First-principles data

We ran PW91 on ZnIn2SiO6 (I4/m, No. 87) (remark: doubtful: it includes the strain energy of another functional's geometry) and found that its formation enthalpy is -1.59 eV/atom.
We ran DFT (PBE) on TiTaSi4 (F222, No. 22) and found that its formation enthalpy is -0.52 eV/atom.
When SiO2 (P42/mnm) is measured, the optical gap is 8.75 eV (single crystal, 290 K, optical absorption threshold). When SiO2 (I41/amd, No. 141) is calculated with HSE06@PBE, the theoretical minimum direct energy gap is 9.162 eV.
We ran DFT (PBE) on InGaPAs (Pmm2, No. 25) (-1.2% strain applied along the [010] axis) and found that its largest As–ligand distance in the first coordination shell is 2.633 Å and its average transverse strain is 0.289 %.